DFT results

r2SCAN run on ReNCl4 (I4) finished: calculated largest eigenvalue gap in the neighborhood of the Fermi level = 1.240 eV, calculated HOMO-LUMO gap = 1.053 eV
PBEsol run on CsCrS2 (R-3m), Br substituting for S, 1 in 14 (remark: doubtful: the moment doesn't fit the electron count, so bands are partly filled on this k-mesh) finished: calculated largest eigenvalue gap in the neighborhood of the Fermi level = 0.705 eV, calculated HOMO-LUMO gap = 0.000 eV
SCAN run on lithium iodate (P3), substitutional tungsten on the iodine site (WI), 1 out of 6 finished: calculated largest eigenvalue gap in the neighborhood of the Fermi level = 3.618 eV, calculated HOMO-LUMO gap = 0.000 eV [lab value: undoped LiIO3 (P63): band gap = 4.37 eV (room-temperature experimental gap)]
PBE+rVV10L run on InAl3O6 (R3), neutral In-on-Al antisite (site 2 of 3), 40-atom cell finished: calculated largest eigenvalue gap in the neighborhood of the Fermi level = 3.501 eV, calculated HOMO-LUMO gap = 3.501 eV
HSE06 run on MgCd2ZnS4 (magnesium cadmium zinc sulfide) (P3m1) finished: calculated largest eigenvalue gap in the neighborhood of the Fermi level = 2.635 eV, calculated HOMO-LUMO gap = 2.635 eV
PBE run on Be3ZnO4 (beryllium zinc oxide) (I-42m), +0.5% biaxial strain in the (001) plane finished: calculated largest eigenvalue gap in the neighborhood of the Fermi level = 4.504 eV, calculated HOMO-LUMO gap = 4.504 eV
PBE+D3(BJ) run on PbSnI4 (lead tin iodide) (R-3m), substitutional tellurium on the iodine site (TeI) (next to 3 Pb), 25% Te doping finished: calculated largest eigenvalue gap in the neighborhood of the Fermi level = 1.282 eV, calculated HOMO-LUMO gap = 0.000 eV
vdW-DF-cx run on YScAlN3 (P3m1), S substituting for N (next to 3 Al and 3 Sc), 1 in 12 finished: calculated largest eigenvalue gap in the neighborhood of the Fermi level = 0.326 eV, calculated HOMO-LUMO gap = 0.000 eV
PBEsol+D3(BJ) run on Ba3CaH8 (barium calcium hydride) (Pm-3m) finished: calculated largest eigenvalue gap in the neighborhood of the Fermi level = 0.359 eV, calculated HOMO-LUMO gap = 0.359 eV
PBEsol run on Li2PtH4 (lithium platinum hydride) (I4/mmm), neutral vacant platinum site (VPt), 28 atoms/cell finished: calculated largest eigenvalue gap in the neighborhood of the Fermi level = 0.986 eV, calculated HOMO-LUMO gap = 0.986 eV
rSCAN run on CsLuS2 (cesium lutetium sulfide) (P6_3/mmc), neutral vacant cesium site (VCs), 32 atoms/cell finished: calculated largest eigenvalue gap in the neighborhood of the Fermi level = 2.614 eV, calculated HOMO-LUMO gap = 0.000 eV
HSE06@PBE run on Li2In2SeS3 (C2), neutral antisite selenium on the sulfur sublattice (SeS) (site 2 of 2), 48 atoms/cell finished: calculated largest eigenvalue gap in the neighborhood of the Fermi level = 2.959 eV, calculated HOMO-LUMO gap = 2.959 eV
HSE06 run on CdMnSe2 (Cm), neutral Mn-on-Cd antisite, 32-atom cell finished: calculated largest eigenvalue gap in the neighborhood of the Fermi level = 2.027 eV, calculated HOMO-LUMO gap = 2.027 eV, cell spin magnetic moment = 5 Bohr magnetons, maximum local spin moment = 4.415 Bohr magnetons
r2SCAN run on SnSi2Ge3 (Cm), substitutional phosphorus on the germanium site (PGe) (site 6 of 6), 1 out of 18 finished: calculated largest eigenvalue gap in the neighborhood of the Fermi level = 0.292 eV, calculated HOMO-LUMO gap = 0.000 eV
LDA run on Sc2InN3 (P-3m1), O substituting for N (site 4 of 4), 4.17% O finished: calculated largest eigenvalue gap in the neighborhood of the Fermi level = 0.349 eV, calculated HOMO-LUMO gap = 0.000 eV
PBEsol run on NaOH (Pbcm) finished: calculated largest eigenvalue gap in the neighborhood of the Fermi level = 3.361 eV, calculated HOMO-LUMO gap = 3.361 eV